DFT results

ZrScRh<sub>10</sub> in C2/m, #12, uniaxial strain ∥ [100]: -0.75% / DFT (PBEsol) / V/N: 14 A^3/atom
CdPbSe<sub>2</sub> in P4/mmm, #123 / r2SCAN+SOC / V/N: 26 A^3/atom
TiNbC2 in R3m / vdW-DF3-opt2 / V/N: 11 A^3/atom
WCuAl in Imma, #74 / MACE-MPA-0 (machine-learned potential) / V/N: 14 A^3/atom
Hf<sub>2</sub>PtSe<sub>3</sub>STe<sub>2</sub> in Cm, #8 / rVV10 / V/N: 26 A^3/atom
Pb<sub>3</sub>ZnSTe<sub>2</sub>Se in Pm, #6, uniaxial strain ∥ [001]: -2.4% / DFT (PBEsol) / V/N: 29 A^3/atom
Sc<sub>3</sub>RhZn<sub>2</sub> in P4/mmm, #123 / PET-MAD-S 1.6 (machine-learned potential) / V/N: 18 A^3/atom
Ca<sub>3</sub>Mg in P-6m2, #187 / r2SCAN+D3(BJ) / V/N: 37 A^3/atom
NaPS2 in R3m / r2SCAN meta-GGA / V/N: 19 A^3/atom
Ag<sub>2</sub>O<sub>3</sub> (silver(III) oxide) in Fdd2, #43 / DFT (PBEsol) / V/N: 12 A^3/atom; vs experimental value: volume = 12.36 Å³/atom (diffraction)
CsRbCaBr<sub>4</sub> in I4mm, #107 / DFT (PBEsol) / V/N: 39 A^3/atom
PtNO<sub>2</sub>F<sub>6</sub> in Cmmm, #65, under an applied pressure of 1.5 GPa / r2SCAN+D3(BJ) / V/N: 12 A^3/atom
La2SbTe in C2/m / DFT (PBEsol) / V/N: 33 A^3/atom
Pd<sub>2</sub>P<sub>4</sub>SO<sub>11</sub> in P2, #3 / r2SCANh / V/N: 15 A^3/atom
Sc<sub>3</sub>ZrN<sub>4</sub> in Cmmm, #65 / HSE06 hybrid DFT / V/N: 11 A^3/atom
K<sub>2</sub>ScSbS<sub>4</sub> in P2/m, #10 / DFT (PBEsol) / V/N: 24 A^3/atom
Nb8Ag in I4/mmm / PET-OMat-S (machine-learned potential) / V/N: 18 A^3/atom
Au2PdZn in P4/mmm / DFT-LDA / V/N: 15 A^3/atom
Ir<sub>3</sub>Au in R-3m, #166, (0001)-plane biaxial strain: +2% / HSE06 hybrid DFT / V/N: 15 A^3/atom
Na<sub>2</sub>LiInCl<sub>6</sub> in R3, #146 / r2SCAN+D3(BJ)-ATM / V/N: 24 A^3/atom
LaGeN<sub>2</sub>F in Cmcm, #63 / PBEsol+D3 / V/N: 15 A^3/atom
Cu3AuZn4 in P4/mmm / PET-MAD-S 1.6 (machine-learned potential) / V/N: 13 A^3/atom
Mg3ZnO4 in Cmmm, at 4 GPa / AM05 / V/N: 9 A^3/atom
ordered Rb<sub>0.8</sub>Na<sub>0.2</sub>H in R-3m, #166 / DFT (PBEsol) / V/N: 23 A^3/atom
ordered FrRbAg<sub>2</sub>Te<sub>1.5</sub>Se<sub>0.5</sub> in Cm, #8 / DFT (PBEsol) / V/N: 34 A^3/atom
ordered Ga<sub>0.5</sub>Al<sub>0.5</sub>As<sub>0.5</sub>Sb<sub>0.5</sub> in Pmm2, #25, (001)-plane biaxial strain: -1.5% / LAK / V/N: 27 A^3/atom
ordered Mg<sub>0.4</sub>Hg<sub>0.6</sub>S<sub>0.8</sub>Se<sub>0.2</sub> in R3m, #160 / PET-OMAD-S (machine-learned potential) / V/N: 25 A^3/atom
AgInGa<sub>4</sub>S<sub>4</sub>Se<sub>4</sub> in P-42m, #111 / r2SCAN meta-GGA / V/N: 24 A^3/atom
Ti<sub>6</sub>PtIn in Pm-3, #200 / PET-MAD-S 1.6 (machine-learned potential) / V/N: 17 A^3/atom
Pt<sub>3</sub>Pd<sub>2</sub>Cu in P-3m1, #164 / HISS / V/N: 15 A^3/atom
SrCuPtGe<sub>2</sub> in I-4m2, #119 / r2SCAN+SOC / V/N: 19 A^3/atom
LaAg<sub>2</sub>Pt<sub>3</sub> in Cmmm, #65 / DFT (PBEsol) / V/N: 19 A^3/atom